DFT results

Crystal & Symmetry & Case & Method & Result & observed \\
\hline
CuAlCl$_4$ & No. 10 & -2.4% uniaxial deformation along [100] & r²SCAN & calculated energy gap 2.2 eV & unstrained CuAlCl4 (P-42c): optical gap 4.39 eV (powder, diffuse reflectance) \\
RuNbO$_4$ & No. 65 & -2.4% uniaxial deformation along [010] & GGA-PBEsol & calculated energy gap 0.0 eV & - \\
HfVSi$_2$ & No. 47 & - & r²SCAN & N(E) within ~0.2 eV of E$_F$ 0.650 states/eV per atom; average band velocity magnitude at E$_F$ 4.230 10⁵ m/s; shear modulus (VRH average) 64.76 GPa; E$_{VRH}$ 169.2 GPa; Hill-averaged Poisson ratio 0.306; isotropic aggregate V$_P$ 5.423 km/s & - \\
L10 TiGa & - & +1.2% uniaxial deformation along [001] & GGA-PBE & minimum optical phonon frequency ω$_{min}$ at the Γ point (imaginary modes negative) 186.1 cm⁻¹ & - \\